DFT results

| Compound | Space group | Functional | Total magnetic moment per atom [μB/atom] | experimental value |
|---|---|---|---|---|
| CuGaSnSe4 | I-4 | r2SCAN+rVV10 | 0.0 | - |
| BiSb$_{7}$Te$_{12}$ | C2/m | HSE06+D3 | 0.0 | - |
| In$_{2}$Li$_{2}$SiS$_{6}$ | Cc | r2SCAN+rVV10 | 0.0 | - |
| MoNaRb$_{2}$Cl$_{6}$ | Fm$\bar{3}$m | r2SCAN+U+rVV10 | 0.0 | - |
| Ac$_{3}$P$_{2}$S | Immm | GGA-PBEsol | 0.0 | - |
| Al2Sn(BO3)2F2 | I41/amd | HSE | 0.0 | - |
| PdCu$_{7}$P$_{8}$N$_{16}$ | I$\bar{4}$ | B3LYP | 0.0 | - |
| Cu$_{5}$Pt$_{5}$Sr$_{2}$ | Pmmm | r²SCAN | 0.0 | - |
| GaLu$_{15}$O$_{16}$Se$_{8}$ | Cm | r2SCANh | 0.0 | - |
| Zn2Mo3O8 | P63mc | r2SCAN+U+rVV10 | 0.0 | - |
| CoCeGe$_{3}$ | I4mm | r²SCAN | 0.0 | saturation moment per atom 0.086 μB (single crystal, in a saturating field, along c, magnetization) |
| Heusler Ni2MnSn | Fm-3m | r²SCAN | 1.1 | saturation moment per atom 1.02 μB |
| cobalt pyrophosphate | C2/m | r²SCAN | 0.0 | - |
| Al$_{11}$GaSr$_{8}$O$_{24}$Se$_{2}$ | P$\bar{4}$ | r²SCAN | 0.0 | - |
| Cu8Be15Ga8AlTe32 | P-4 | HSEsol | 0.0 | - |
| Cu$_{16}$BiB$_{15}$Se$_{32}$ | I$\bar{4}$ | r2SCANh | 0.0 | - |